1. CuLiB2S4 (#82): HSE volume per atom 14.3 Å³/atom
2. CuCsS2 (#63): r²SCAN volume per atom 33.9 Å³/atom
3. Mg2Tm5S8 (#139): r²SCAN volume per atom 20.6 Å³/atom
4. Hf7InCsO16 (#1): r²SCAN volume per atom 15.2 Å³/atom
5. Al2RhRu (#225): GGA-PBEsol volume per atom 13.1 Å³/atom
6. Ga2Pt2Lu (#164): r²SCAN volume per atom 18.8 Å³/atom
7. NbVTe2Cl6O2F8 (Pm): r2SCAN+rVV10 volume per atom 18.2 Å³/atom
8. W3Ni2Cs2O12 (#15): r2SCAN+U volume per atom 17.8 Å³/atom
9. Al3Co2Mn5V2 (#71): r²SCAN volume per atom 12.7 Å³/atom
10. RbBa2SiO4F (I4/mcm): HSEsol volume per atom 16.4 Å³/atom
11. CsPd2P2 (I4/mmm): r²SCAN volume per atom 24.3 Å³/atom
12. Sc2LuNdO6 (#11): r²SCAN volume per atom 12.5 Å³/atom
13. OsHo3O7 (#20): r²SCAN volume per atom 12.8 Å³/atom
14. Zn4Cu9Sr (#140): r²SCAN volume per atom 14.2 Å³/atom
15. Al3InAg4K8As8 (#49): r2SCAN+rVV10 volume per atom 25.2 Å³/atom
16. InBiO3 (#161): r2SCAN+rVV10 volume per atom 14.2 Å³/atom; vs lab value: InBiO3 (Pna21): volume 13.99 Å³/atom (diffraction)